| Crystal | Space group | Case | expt. | Method | Remark | Result |
|---|---|---|---|---|---|---|
| rhombohedral ordered GaP0.4As0.4Sb0.2 | R3m, No. 160 | under 1.5 GPa | - | DFT (r2SCAN) | without LO-TO splitting | highest-frequency Γ mode without LO–TO splitting 379 cm⁻¹ |
| cubic CuNi4Sc | F-43m, No. 216 | - | - | DFT (PBEsol) | - | bulk modulus K 178 GPa |
| BaLaIr | P3m1 | - | - | DFT (PBEsol) | - | resistivity ρ at 300 K 31.5 μΩ cm |
| hexagonal RuBe2 | P6_3/mmc, No. 194 | - | RuBe2 (phase not stated): band gap = 0 eV (a metal, no gap) | DFT (PBEsol) | - | computed E_g 0.00 eV |
| hexagonal SnCuLu | P6_3mc, No. 186 | - | - | DFT (r2SCAN) | - | phonon-induced electrical resistivity parallel to the basal plane at room temperature 14.29 μΩ cm; phonon-induced electrical resistivity in the c direction at room temperature 43.94 μΩ cm; electron-phonon coupling constant λ 0.079; electronic mean free path at room temperature 33.00 nm |
| cubic Al2Y6C | Fm-3m, No. 225 | keeping the Y6Al2O lattice | - | MS-B86bl | - | computed E_g 0.00 eV |
| trigonal B2Al4N3As3 | P3m1, No. 156 | - | - | hybrid DFT (HSE06) | - | volume 13.4 Å³ per atom |
| tetragonal ordered TaW0.5Mo1.5 | P4/mmm, No. 123 | - | - | PET-OMat-S (machine-learned potential) | - | bulk modulus K 240 GPa |
| Rb2TlRhF6 | Fm-3m | - | - | PET-OMat-S+D3(BJ) (machine-learned potential) | - | volume 19.1 Å³ per atom |
| triclinic SnBi2Se5 | P1, No. 1 | - | - | r²SCAN+D3(BJ) | - | minimum optical phonon frequency ω_min at the Γ point (imaginary modes negative) 31.94 cm⁻¹; one-third of the trace of the high-frequency dielectric tensor 7.628; direction-averaged n(0) 2.762 |
| tetragonal ScMgSi2 | P4/mmm, No. 123 | keeping the MgScGe2 lattice | - | r²SCAN+D3(BJ)-ATM | - | density of states within about 0.2 eV of the Fermi energy 0.472 states/eV per atom |
| MoN2 | P63/mmc | +2.4% uniaxial strain along [1-100] | - | RS-DDH | - | computed direct band gap 1.384 eV |
| tetragonal GaZn3Ba | I4mm, No. 107 | - | - | DFT (r2SCAN) | - | volumetric mass density 6.113 g/cc; mean distance to the closest neighbouring atom 2.787 angstrom; lattice parameter a 4.527 angstrom; c lattice constant 10.69 angstrom; mean distance d_avg of the 16 nearest atoms from the Ba site 3.488 angstrom |
| β-tellurium(VI) oxide | - | under biaxial strain of -0.8% in the (10-10) plane | - | DFT (r2SCAN) | - | E(ε) − E(0) 1.427 meV/atom; average in-plane stress (σ_xx + σ_yy)/2 (tensile > 0) -2.504 GPa |
| trigonal ordered Ba0.25Ca0.75Al2 | P3m1, No. 156 | - | - | PET-OMat-S (machine-learned potential) | - | bulk modulus K 49 GPa |
| stannite CdCu2SiTe4 | - | uniaxial strain ∥ [100]: -2% | - | mBJ | - | computed direct band gap 0.962 eV |
| orthorhombic InGaPBi | P222_1, No. 17 | - | - | DFT (PBEsol) | - | formation enthalpy -0.02 eV/atom |
| orthorhombic Al5WTi2 | Pmm2, No. 25 | - | - | MS-B86bl | - | density of states within about 0.2 eV of the Fermi energy 0.540 states/eV per atom |
| orthorhombic TiWMo2Si4 | Pmm2, No. 25 | - | - | DFT (PBEsol) | - | elastic Debye temperature θ_D 436.4 K |
| Zn2LaAs2 | P-3m1 | - | - | r²SCAN+SOC | - | formation enthalpy -0.81 eV/atom |
| rhombohedral Cd5PbTe6 | R3, No. 146 | - | - | AM05 | - | computed E_g 0.44 eV |
| BaPb2S3 | Immm | - | - | BLYP | doubtful | hole effective mass m_h* harmonically averaged over directions 0.341 mₑ |
| Ca3PbS4 | P4/mmm | - | - | DFT (LDA) | - | conduction-band effective mass 0.16 mₑ |
| TiIrCo2 | P4/mmm | - | - | DFT (LDA) | - | density of states within about 0.2 eV of the Fermi energy 1.067 states/eV per atom; average Fermi velocity 3.146 10⁵ m/s |
| K4InI4Br | Cm | - | - | WC | doubtful: it includes the strain energy of another functional's geometry | excess enthalpy over a mechanical mixture of I4/m K4InBr5 and I4/m K4InI5 4.251 meV/atom |
| orthorhombic hafnium germanate | Cmmm, No. 65 | under biaxial strain of +2% in the (001) plane | - | GW (G₀W₀@r²SCAN) | - | computed direct band gap 3.613 eV |
| orthorhombic Tl2H2IBr3 | Fmm2, No. 42 | - | - | hybrid DFT (HSE06) | doubtful: it includes the strain energy of another functional's geometry | excess enthalpy over a mechanical mixture of I4/mcm TlHBr2 and I4/mcm TlHI2 0.547 meV/atom |
| trigonal ZnCdMgO3 | P3m1, No. 156 | - | - | DFT (r2SCAN) | - | formation enthalpy -1.87 eV/atom |
| tetragonal strontium disulfide | I4/mcm, No. 140 | - | - | DFT (LDA) | - | volume 22.4 Å³ per atom |
| rhombohedral LaKO2 | R-3m, No. 166 | under 5 GPa | LaKO2 (R-3m) at ambient pressure: a = 3.7, c = 18.71 Å (diffraction); LaKO2 (α-NaFeO2 type, R-3m) at ambient pressure: density = 4.72 g/cm³ (X-ray density) | DFT (PBEsol) | - | lattice parameter a 3.641 angstrom; c lattice constant 17.83 angstrom; volumetric mass density 5.110 g/cc; mean distance to the closest neighbouring atom 2.500 angstrom; shortest bond length from O to its first coordination sphere 2.413 angstrom; longest O–X distance (X = first-shell neighbor) 2.413 angstrom |
| Mg7In | Fm-3m | - | - | PET-MAD-S 1.6 (machine-learned potential) | - | minimum optical phonon frequency ω_min at the Γ point (imaginary modes negative) 94.17 cm⁻¹ |
| orthorhombic In2Al2P3Bi | Amm2, No. 38 | - | - | DFT (r2SCAN) | without LO-TO splitting | highest-frequency Γ mode without LO–TO splitting 414 cm⁻¹ |